First-principles data

When MgSiN2 (Pna21) is measured, the smallest direct gap is 6.35 eV (film, optical transmittance). r2SCAN gives the (11-20) surface plane of MgSiN₂ (space group P3m1, no. 156) (thickness t = 6.2 Å) a calculated smallest direct gap of 2.315 eV.

LDA predicts that a nanosheet of NbWTe₄ (space group Pmn2₁, no. 31) (number of layers: 1) has a density of states within about 0.2 eV of the Fermi level of 0.303 states/eV per atom.